Calculated properties

We ran r²SCAN on tetragonal zinc titanium nitride (space group I-42d) (+3% biaxial strain in the (001) plane) and found that its strain energy is 10.83 meV per atom and its average in-plane stress (tensile positive) is 4.758 GPa.
We ran SevenNet-0 (machine-learned potential) on CuAl2-type iron digermanide (+2.4% biaxial strain in the (110) plane) and found that its cell volume per atom is 15 Å³/atom.
When trigonal TlCdInCl6 (space group P312) is calculated with LAK (remark: doubtful: it includes the strain energy of another functional's geometry), the formation energy per atom is -1.5 eV/atom.
We ran GGA-PBEsol on rhombohedral Ca2AuN (space group R3m) and found that its G_VRH is 31.40 GPa, its Young's modulus (Voigt–Reuss–Hill average) is 80.59 GPa, its stiffness matrix element C11 is 101.8 GPa, its stiffness matrix element C12 is 43.25 GPa and its stiffness matrix element C13 is 38.42 GPa.
We ran N12 on cubic NaCaIrH6 (space group F-43m) and found that its formation energy per atom is -0.4 eV/atom.
When double perovskite Na2LiAlH6 is calculated with GGA-PBEsol, the maximum zone-centre vibrational frequency of the computational cell is 1643 cm-1.
Measurements on unstrained YSi2 (P6/mmm) find a volume of 17.71 Å³/atom (diffraction). When ThSi2-type YSi2 (space group I41/amd) (+0.5% biaxial strain in the (001) plane) is calculated with rev-vdW-DF2, the cell volume per atom is 19 Å³/atom.
We ran GGA-PBEsol on monoclinic In7Sn3 (space group C2/m) and found that its lowest ω_opt(Γ) (< 0 if imaginary) is 24.09 cm-1.
When orthorhombic Co4CuAgAl2 (space group Cmmm) (+4.5% biaxial strain in the (001) plane) is calculated with r²SCAN, the a is 5.506 angstrom, the lattice constant c is 5.170 angstrom, the ρ is 7.155 g cm⁻³, the average nearest-neighbor distance is 2.538 angstrom, the longest center-to-vertex distance in the Al coordination polyhedron is 2.753 angstrom and the out-of-plane strain normal to (001) is -2.950 %.
Experimentally, unstrained Cu2HgGeS4 (high-temperature orthorhombic, Pmn21) has a band gap of 1.6 eV. We ran r2SCAN+SOC on stannite Cu2HgGeS4 (+2.25% shear strain between [001] and [110]) and found that its computed minimum direct band gap is 0.296 eV.
Experiment gives unstrained CdGeP2 (chalcopyrite, I-42d) a band gap of 1.8 eV (298 K). When chalcopyrite CdGeP2 (space group I-42d) (-2% biaxial strain in the (110) plane) is calculated with HISS, the computed minimum direct band gap is 2.031 eV, the strain energy is 9.075 meV per atom and the average in-plane stress (tensile positive) is -3.325 GPa.
We ran PET-OMAD-S (machine-learned potential) on orthorhombic BaSrAg2Ge6 (space group Amm2) and found that its cell volume per atom is 22 Å³/atom.
When rhombohedral Na2CdSnCl6 (space group R3) is calculated with GGA-PBEsol, the compression modulus is 29 GPa.
When trigonal Ti6O (space group P-31m) is calculated with LDA (VWN), the density of electronic states g(E) within roughly 0.2 eV on either side of the Fermi level is 0.779 states/eV per atom.
We ran SevenNet-l3i5 (machine-learned potential) on tetragonal KAg2PTe4 (space group I-42m) and found that its formation energy per atom is -0.3 eV/atom.
We ran HSE on hexagonal TiNbSnC (space group P63mc) (on the lattice of TiNbGaC) and found that its density of electronic states g(E) within roughly 0.2 eV on either side of the Fermi level is 0.377 states/eV per atom.
We ran PBEsol+D3 on MgZn2SSe2 (space group I-4m2) (+1% biaxial strain in the (100) plane) and found that its computed energy band gap is 1.7 eV.
We ran AM05 on orthorhombic Au2B (space group Pnnm) (remark: doubtful: it includes the strain energy of another functional's geometry) and found that its formation energy per atom is 0.5 eV/atom.
We ran vdW-DF-cx on rhombohedral Sr2AsBr (space group R-3m) (+2.4% biaxial strain in the (0001) plane) and found that its strain energy is 6.809 meV per atom and its average in-plane stress (tensile positive) is 1.415 GPa.
When tetragonal TaAuAg (space group P4/nmm) is calculated with r²SCAN, the bulk resistivity × MFP, c direction is 29.27 10⁻¹⁶ Ω m².
When monoclinic V3Zn6Al2Ga (space group C2/m) (-2.25% biaxial strain in the (001) plane) is calculated with GGA-PBEsol, the cell volume per atom is 13 Å³/atom.
We ran LDA on trigonal Ti2ZrS4Se2 (space group P3m1) (+1% biaxial strain in the (0001) plane) and found that its computed energy band gap is 0.0 eV.
We ran r²SCAN on orthorhombic Nb2Co3Ni3 (space group C222) and found that its net magnetic moment μ is 0.4 Bohr magnetons per atom.
We ran MACE-MPA-0 (machine-learned potential) on hexagonal NiZn2Al6 (space group P-62m) and found that its stiffness matrix element C44 is 29.92 GPa, its polycrystalline Poisson's ratio ν (Hill average) is 0.352, its speed of sound (longitudinal, polycrystalline) is 5.115 km/s, its S-wave velocity of the polycrystalline material is 2.447 km/s and its Debye characteristic temperature from elastic data is 330.3 K.
We ran SevenNet-0+D3(BJ) (machine-learned potential) on tetragonal BaTiN2 (space group I-42d) and found that its stiffness matrix element C44 is 35.00 GPa, its polycrystalline Poisson's ratio ν (Hill average) is 0.367, its speed of sound (longitudinal, polycrystalline) is 4.960 km/s, its S-wave velocity of the polycrystalline material is 2.273 km/s and its Debye characteristic temperature from elastic data is 296.5 K.
When CsTiO6I (space group P312) is calculated with r2SCAN+D3(BJ), the cell volume per atom is 17 Å³/atom.
We ran GGA-PBEsol on tetragonal Nb2Pt (space group I4/mcm) (remark: without LO-TO splitting) and found that its maximum zone-center phonon frequency (no LO-TO splitting) is 268 cm-1.
When Sc3C (space group P63/mcm) (on the lattice of Sc3O) is calculated with HSE12, the computed energy band gap is 0.0 eV.
We ran GGA-PBEsol on rhombohedral SnGe4Se4Te (space group R3m) (-1.5% biaxial strain in the (0001) plane) (remark: doubtful: it relaxed to a cell whose proportions differ from the given one's by over 8%) and found that its cell volume per atom is 23 Å³/atom.
When triclinic In2GaAlSb3P (space group P1) is calculated with r²SCAN (remark: doubtful), the CBM effective mass is 0.06 m_0.
When Ti2NiAl3 (space group R-3m) is calculated with GGA-PBEsol (remark: without LO-TO splitting), the maximum zone-center phonon frequency (no LO-TO splitting) is 541 cm-1.
We ran GGA-PBEsol on monoclinic Zr6C5 (space group C2/m) (on the lattice of Ti6C5) and found that its bulk resistivity at room temperature is 12 uOhm cm.